[r2SCAN+SOC] MgTi₂Pt₂ [P4/mbm, #127], (100) face, slab thickness = 11.3 Å: surface energy σ = 2.28 J/m²
[DFT-PBEsol] Mg7In2Ga2 [C2/m], Cd substituting for In, 1 in 6: electronic density of states near the Fermi level (within about 0.4 eV) = 0.366 states/eV per atom
[DFT-r2SCAN] NaCaLaF6 [P3], Hf substituting for La, 1 in 6: ΔE_sub = 4.61 eV
[DFT-r2SCAN] Co₂ZnAl₃ [P4/mmm, #123]: electronic density of states near the Fermi level (within about 0.2 eV) = 0.216 states/eV per atom, spin polarisation of the electronic states near the Fermi level = 46.57 %, highest spin moment of any atom = 0.754 μB
[DFT-PBEsol] WIr₃Co₂, (110) thin film, ~8 Å thick, indexed on the ordered crystal's axes, outermost Co replaced by Ru: net magnetic moment μ = 0.20 Bohr magnetons per atom
[PET-OMat-S (machine-learned potential)] Hf₅VRu₄ [P4/mmm, #123] (remark: not the ground state): c44 = 69.28 GPa, Poisson's ratio (Hill) = 0.294, v_L (polycrystal) = 4.649 km/s, transverse elastic wave velocity in the polycrystal = 2.513 km/s, Θ_D (elastic) = 323.2 K
[DFT-HSE06] AgGaTe2 [I-42d]: calculated maximum bandgap in the neighbourhood of the Fermi energy = 1.174 eV, calculated energy of the lowest unoccupied state relative to the highest occupied state = 1.174 eV; vs measured: band gap 1.32 eV (chalcopyrite, 298 K, direct)
[DFT-PBEsol] YScSb₂, (001) thin film, ~8 Å thick ({110} of the parent cubic lattice), outermost Sb replaced by P (remark: doubtful: the gap is so narrow that the bands may be crossed or inverted): calculated E_g^dir = 0.350 eV
[GW (G₀W₀@r2SCAN)] ordered ZnSe₀.₂Te₀.₈ [Cm, #8], neutral antisite zinc on the tellurium sublattice (site 4 of 4), simulation box of 30 atoms: calculated maximum bandgap in the neighbourhood of the Fermi energy = 1.059 eV, calculated energy of the lowest unoccupied state relative to the highest occupied state = 1.059 eV
[DFT-HSE06] α-Cs2CdI4 [P21/m]: calculated maximum bandgap in the neighbourhood of the Fermi energy = 3.879 eV, calculated energy of the lowest unoccupied state relative to the highest occupied state = 3.879 eV
[DFT-r2SCAN] RhNiSi3Ge [Pm]: density ρ = 6.072 g/cm3, mean nearest-neighbor separation = 2.374 Å, cell parameter a = 6.795 Å, unit cell dimension b = 3.943 Å, c-axis length = 6.874 Å, interaxial angle β in the conventional cell = 109.0 °
[DFT-PBEsol] CaIn₂SnO₆ [R3, #146], neutral fluorine at an interstitial site, simulation box of 30 atoms: total spin moment m_s of the cell = 0.997 μB, highest spin moment of any atom = 0.174 μB
[DD-RSH-CAM] MgO2 [Pa-3], Ta substituting for Mg, 1 in 8: calculated maximum bandgap in the neighbourhood of the Fermi energy = 6.712 eV, calculated energy of the lowest unoccupied state relative to the highest occupied state = 6.712 eV, total spin moment m_s of the cell = 3 μB, highest spin moment of any atom = 0.759 μB; vs measured: MgO2 (Pa-3): optical gap 4.41 eV (nanostructure, UV-Vis absorption)
[DFT-PBEsol] GeS₂ [I4̄2d, #122], magnesium dopant on a germanium site, site fraction 1/10: calculated maximum bandgap in the neighbourhood of the Fermi energy = 2.009 eV, calculated energy of the lowest unoccupied state relative to the highest occupied state = 0.000 eV; vs measured: undoped GeS2 (phase not stated): band gap 3.4 eV
[DFT-PBEsol] Nb₂Cu₃Al [P6₃/mmc, #194]: transverse elastic wave velocity in the polycrystal = 2.875 km/s, Θ_D (elastic) = 400.2 K
[DFT-HSE06] anti-K2NiF4-type K₄OBr₂, (100) face, slab thickness = 10.2 Å: mean nearest-neighbor separation = 2.781 Å, film thickness (nucleus to nucleus) = 8.024 Å, minimum distance between any two atoms = 2.510 Å
[HISS] HfCo₆Ga₅ [Cmmm, #65]: net magnetic moment μ = 0.52 Bohr magnetons per atom
[PET-OMat-S (machine-learned potential)] YRhZn₄ [F4̄3m, #216], lanthanum dopant on an yttrium site, site fraction 1/4: ΔE_sub = 0.73 eV
[DFT-r2SCAN] Mg₂LaPd [Cmcm, #63], lead dopant on a magnesium site, site fraction 1/12: electronic density of states near the Fermi level (within about 0.4 eV) = 0.518 states/eV per atom
[DFT-PBEsol] GaSiO₃ [P3̄1m, #162], (112̄0) face, slab thickness = 7.0 Å: CBM depth below vacuum = 4.13 eV
[DFT-r2SCAN] 4H-Ge, rhenium on a lattice site (site 2 of 2), site fraction 1/32: cell parameter a = 4.000 Å, c-axis length = 13.17 Å, average distance from the dopant site to its 4 nearest neighbors = 2.410 Å
[DFT-r2SCAN] YRh₂B₂C [I4/mmm, #139], (100) face, slab thickness = 3.7 Å: mean nearest-neighbor separation = 1.833 Å, film thickness (nucleus to nucleus) = 1.922 Å, minimum distance between any two atoms = 1.478 Å
[DFT-PBEsol] Ti₂MoAl [P4/mmm, #123], (110) face, slab thickness = 11.4 Å: surface energy σ = 2.32 J/m²
[HISS+SOC] La₄CoBi₂ [Cmmm, #65]: calculated VBM–CBM gap = 0.00 eV
[PET-OMAD-S (machine-learned potential)] Si₃Ge₂Sn [I4̄m2, #119]: K_0 = 69 GPa
[DFT-PBEsol] CoIn₂ [Fddd, #70], (100) face, slab thickness = 6.4 Å: surface energy σ = 1.11 J/m²
[HISS] ZnC [P6₃/mmc, #194]: electronic density of states near the Fermi level (within about 0.4 eV) = 0.115 states/eV per atom
[DFT-PBEsol] Ti₆CuTe₂, (101̄0) thin film, ~12 Å thick, indexed on the ordered crystal's axes, outermost Ti replaced by Hf: net magnetic moment μ = 0.17 Bohr magnetons per atom
[MGGAC] ZrTaSn2S8 [P2/m], Sb substituting for Sn (site 2 of 2), 1 in 4: electronic density of states near the Fermi level (within about 0.4 eV) = 0.316 states/eV per atom
[SOGGA] La₅In₃ [I4/mcm, #140], (101) face, slab thickness = 13.8 Å: work function = 3.13 eV
[DFT-r2SCAN] Sc₄AlInSi₄ [P4/m, #83]: transverse elastic wave velocity in the polycrystal = 4.121 km/s, Θ_D (elastic) = 518.1 K
[DFT-HSE06] Sc2RuZn4 [P4/nmm], Zr substituting for Sc (10-fold site), 1 in 8: electronic density of states near the Fermi level (within about 0.4 eV) = 0.218 states/eV per atom